| compound | symmetry | system | method | remark | average volume per atom [A^3/atom] | measured |
|---|---|---|---|---|---|---|
| Rb2SeSO5 | P1, triclinic | - | r2SCAN+rVV10 | - | 20.1 | - |
| Cs2SiS3 | C2/m | -2.25% uniaxial strain along [010] | r²SCAN | - | 33.3 | - |
| AlIn$_2$ScN$_4$ | R$\bar{3}$m, #166 | - | vdW-DF-cx | - | 11.4 | - |
| GaPd | Pm$\bar{3}$m, #221 | - | HSE | - | 14.7 | GaPd (P213): volume = 14.68 Å³/atom (295 K, diffraction) |
| Li$_2$SrSiSSe$_3$ | Cm, #8 | - | MACE-MPA-0 (machine-learned potential) | - | 23.0 | - |
| BaSrZr2O6 | R3 | - | r²SCAN | - | 15.6 | - |
| AlCa$_3$O | Pm$\bar{3}$m, #221 | - | r2SCAN+rVV10 | - | 22.4 | - |
| WIrGe | F-43m | - | vdW-DF3-opt2 | - | 17.3 | - |
| Zn$_2$CdSSe$_2$ | Cm, #8 | - | PET-OMAD-S (machine-learned potential) | - | 23.0 | - |
| In2Sn | C2/m | - | PET-OMAD-S (machine-learned potential) | doubtful: it relaxed to a cell whose proportions differ from the given one's by over 8% | 25.9 | - |
| HfO2 | Pca21 | -1.5% uniaxial strain along [001] | vdW-DF3-opt2 | - | 11.0 | unstrained HfO2 (P21/c): volume = 11.53 Å³/atom (diffraction) |
| Au$_2$W$_3$Ti$_3$ | R32, #155 | - | GGA-PBEsol | - | 15.8 | - |
| LiAgB2Se4 | I-4 | - | vdW-DF3-opt1 | - | 18.1 | - |
| Ga$_3$NAs$_2$ | P3m1, #156 | 6 GPa | r²SCAN | - | 17.7 | - |
| HgSbP | P3m1, #156 | - | r2SCAN+D3(BJ) | - | 28.7 | - |
| Sb$_2$S$_2$Se | R$\bar{3}$m, #166 | 2 GPa | HSE06+D3 | - | 23.9 | - |